First-principles data

Task: estimate the PET-OMAD-S (machine-learned potential) result for TeSe2 (P43212) ((110) in-plane biaxial strain of +2%).
Answer: cell volume per atom 29.9 Å³/atom

Task: estimate the r²SCAN result for Cu2NiTe3 (P-6m2).
Answer: net magnetic moment μ 0.13 μ_B/atom

Task: estimate the PBEsol result for Pt3NiGe2Si2 (Pm) (remark: doubtful: it includes the strain energy of another functional's geometry).
Answer: E_form -0.57 eV per atom

Q: What does r²SCAN give for Ti2N2O (Cmc21) ((100) in-plane biaxial strain of -3%)?
A: The cell volume per atom is 15.8 Å³/atom.

Task: estimate the r²SCAN result for an isolated sheet of HfSSe.
Answer: calculated lowest direct bandgap 1.900 eV

Task: estimate the PBE result for Al2NP (P3m1) (ε_biax = +2.4% in the (0001) plane, all other strains zero).
Answer: elastic strain energy 12.96 meV/atom and average of the two in-plane principal stresses (tension taken as positive) 5.328 GPa

Task: estimate the vdW-DF-cx result for MgZnSn2O6 (R3).
Answer: average electron effective mass 0.22 mₑ

Task: estimate the PBEsol result for Ga5P4As (R3m) (under an applied pressure of 0.5 GPa).
Answer: calculated bandgap energy 1.25 eV
When GaP0.8As0.2 (alloy, F-43m) at ambient pressure is measured, the band gap is 2.06 eV (polycrystal, indirect, photovoltaic and luminescence).

Task: estimate the LAK result for Fe2Co3Pt3 (P-4m2) (remark: doubtful: it includes the strain energy of another functional's geometry).
Answer: E_form -0.23 eV per atom

Task: estimate the HSE06@PBE result for orthorhombic tridymite (SiO2) (C2221).
Answer: calculated lowest direct bandgap 7.427 eV
Measurements on SiO2 (P42/mnm) find an optical gap of 8.75 eV (single crystal, 290 K, optical absorption threshold).

Q: What does PET-MAD-S 1.6 (machine-learned potential) give for LiGa2 (P6/mmm)?
A: The lowest zone-centre optic mode frequency (negative when imaginary) is 79.30 cm-1.

Task: estimate the revTPSS result for 2H-AlN.
Answer: calculated bandgap energy 4.11 eV
Experiment gives AlN (P63mc) a band gap of 6.2 eV (2H, direct).

Task: estimate the PBEsol result for LiFe6Ge4 (R-3m) ((0001) in-plane biaxial strain of +0.75%) (remark: doubtful: the average over energy may be far from the value at the Fermi level itself, and can even change the other way).
Answer: DOS within ~0.4 eV of EF 0.772 states/eV per atom and spin polarisation in the vicinity of the Fermi level -49.34 %

Task: estimate the PBEsol result for Sn3S2Se (P-3m1) (on the lattice of Pb3S2Se).
Answer: GH 28.59 GPa, VRH-averaged elastic modulus E 69.90 GPa, c11 78.11 GPa, c12 20.33 GPa, c13 28.18 GPa and c33 68.33 GPa

Task: estimate the LDA result for Rb2PbPBr (Cmmm).
Answer: E_form -0.76 eV per atom

Q: What does PBEsol give for RuCoSi2 (P4/mmm) (under an applied pressure of 9 GPa)?
A: The cell parameter a is 2.843 Å, the unit-cell parameter c is 5.466 Å, the volumetric mass density is 8.123 g/cm³, the avg. NN distance rNN is 2.406 Å, the shortest Ru–neighbor distance in the first coordination shell is 2.484 Å and the largest Ru–ligand distance in the first coordination shell is 2.843 Å.